Experimentally, InLi (Fd-3m) has a C11 of 55.89 GPa (single crystal, 293 K, ultrasonic) and a C12 of 41.69 GPa (single crystal, 293 K, ultrasonic). LDA predicts that B32 InLi has a G (polycrystalline average) of 17.2 GPa, a tensile modulus (isotropic) of 45.5 GPa, a Poisson coefficient ν in the isotropic approximation of 0.327, an elastic stiffness coefficient c11 of 50.4 GPa, an elastic stiffness coefficient c12 of 40.4 GPa and an elastic stiffness coefficient c13 of 40.4 GPa.
As measured, Ni3Al (Pm-3m) has a saturation moment per atom of 0.0563 μB (magnetization measurement). OFR2 predicts that γ′-Ni3Al [Pm-3m] has a net magnetization of 0.20 μ_B/atom.
r²SCAN0 predicts that Ag2O4W [Pnn2] (remark: the highest polar mode's) has a zone-center TO phonon frequency of 917 cm⁻¹.
In the lab, Cl2Hg (Pnma) shows a = 12.735, b = 5.963, c = 4.325 Å (diffraction, on the paper's own axes). PBE+D3 predicts that Cl2Hg [Pnma] has a lattice parameter along the a axis of 12.690 Å, a b lattice parameter of 6.042 Å and a c lattice constant of 4.341 Å.
As measured, AgInTe2 (I-42d) has a formation enthalpy of -123 kJ/mol. r²SCAN0 gives chalcopyrite AgInTe2 a formation enthalpy of -0.49 eV/atom.
In experiments on AgIO3 (Pca21), the volume is 15.94 Å³/atom (diffraction). SCAN gives AgIO3 [Pca2_1] an atomic volume of 15.4 Å^3/atom.
In experiments on S4Tm2Zn (Pnma), the band gap is 3.6 eV (olivine type). r²SCANh predicts that S4Tm2Zn [Pnma] (r2SCAN-optimized structure) (remark: 4f levels left out) has a calculated E_gap of 3.39 eV.
Measurements on Cr5Se8Tl (C2/m) find a = 18.699, b = 3.594, c = 8.942 Å (diffraction, on the paper's own axes). r2SCAN predicts that Cr5Se8Tl [C2/m] has a lattice parameter along the a axis of 18.945 Å, a c lattice constant of 9.095 Å and a ∠(a, c) of 105.33 degrees.
r²SCAN0 gives AgAlTe2 [I-42d] a formation enthalpy of -0.56 eV/atom.
In experiments on AlTi (P4/mmm), the formation enthalpy is -0.377 eV per atom. revTPSS predicts that gamma-AlTi [P4/mmm] has a formation enthalpy of -0.41 eV/atom.
vdW-DF3-opt2 gives Bi2O6W [Pca2_1] a calculated Eg^dir of 2.07 eV.
PBE predicts that α-B3BiO6 (remark: it relaxed far from the starting structure) has a G (polycrystalline average) of 24.3 GPa, a tensile modulus (isotropic) of 62.5 GPa, a Poisson coefficient ν in the isotropic approximation of 0.285, an elastic stiffness coefficient c11 of 158 GPa, an elastic stiffness coefficient c12 of 67.4 GPa and an elastic stiffness coefficient c13 of 59.0 GPa.
Measurements on LuO4P (I41/amd) find a volume of 11.40 Å³/atom (diffraction). vdW-DF-cx gives zircon-type LuO4P [I4_1/amd] an atomic volume of 11.5 Å^3/atom.
In the lab, GdO4V (I41/amd) shows a bulk modulus of 114.6 GPa (powder, ultrasonic measurements). r2SCAN gives GdO4V [I4_1/amd] a bulk elastic modulus of 134 GPa.
r²SCAN+rVV10 gives Cl4Cs2Hg [Pnma] a formation enthalpy of -1.73 eV/atom.
optB86b-vdW predicts that Heusler GeLiPd2 [Fm-3m] has an atomic volume of 13.7 Å^3/atom.
r²SCANh gives tetragonal KO2 a local spin moment on O of 0.32 μ_B.
Experimentally, Pb3Zr5 (P63/mcm) has a formation enthalpy of -404.8 kJ/mol, or -0.5244 eV/atom (high-temperature direct synthesis calorimetry). r2SCAN predicts that Pb3Zr5 [P6_3/mcm] has a formation enthalpy of -0.36 eV/atom.
Measurements on Cs2MgSe8Sn3 (P212121) find a volume of 33.29 Å³/atom (293 K, diffraction). revPBE predicts that Cs2MgSe8Sn3 [P2_12_12_1] (remark: it relaxed far from the starting structure) has an atomic volume of 42.7 Å^3/atom.
LAK predicts that RbCoF3 [Pm-3m] has a formation enthalpy of -2.81 eV/atom.
When HfRh (Pm-3m) is measured, a = 3.227 Å (experimental value quoted from Pearson's Handbook). OFR2 predicts that CsCl-type HfRh has a lattice parameter along the a axis of 3.235 Å.
As measured, HoO4V (I41/amd) has a bulk modulus of 143 GPa (powder, high-pressure X-ray diffraction in argon). r2SCAN predicts that zircon-type HoO4V has a bulk elastic modulus of 148 GPa.
Experimentally, H2O4PRb (Fdd2) has a volume of 13.04 Å³/atom (diffraction). r²SCAN+D4 predicts that H2O4PRb [I-42d] has an atomic volume of 12.8 Å^3/atom.
PBEsol gives tausonite (O3SrTi) (remark: the highest of several) a LO(Γ) frequency of 764 cm⁻¹.